DFT results

MgTiAgIn (space group P4mm, tetragonal); HSEsol; volume: 18.5 Å³ per atom
Sc6AlSnC2 (space group Fm-3m, cubic); DFT-PBEsol; volume: 17.9 Å³ per atom
PdCuZn (space group I4mm, tetragonal); DFT-r2SCAN; volume: 13.2 Å³ per atom
Au (space group Fm-3m), +2% uniaxial strain along [110]; EAM (force field); volume: 18.0 Å³ per atom [lab value: unstrained Au (Fm-3m): volume = 16.96 Å³/atom (diffraction)]
Ga3BP3As (space group Amm2, orthorhombic); DFT-PBEsol; volume: 18.4 Å³ per atom
chalcopyrite CdGeP2; DFT-HSE06; volume: 22.5 Å³ per atom [lab value: volume = 22.15 Å³/atom (diffraction)]
LaHg3Al (space group I4mm, tetragonal); rMS-RPBEl; volume: 24.1 Å³ per atom
Ca3Se2Te (space group P-3m1, trigonal); DFT-r2SCAN; volume: 28.3 Å³ per atom
Cs2BaCaZnSe4 (space group Cm); DFT-PBEsol; volume: 35.0 Å³ per atom
MgHg3ZnTe5 (space group R3m, rhombohedral); r2SCAN+SOC; volume: 33.6 Å³ per atom
SrTiN2 (space group P4/nmm, tetragonal); DFT (LDA); volume: 13.8 Å³ per atom
ordered Cd0.75Zn0.25Se (space group R3m, rhombohedral); mBEEF; volume: 27.7 Å³ per atom
MoVC (space group Cmmm); DFT-r2SCAN; volume: 11.8 Å³ per atom
ScBiO4 (space group C2/c); SevenNet-l3i5 (machine-learned potential); volume: 12.5 Å³ per atom
CaSnS2 (space group P4/mmm, tetragonal), (001) plane strained biaxially by +1.5%; DFT (LDA); volume: 23.2 Å³ per atom
W5Al (space group Cmmm, orthorhombic); PET-OMat-S (machine-learned potential); volume: 16.0 Å³ per atom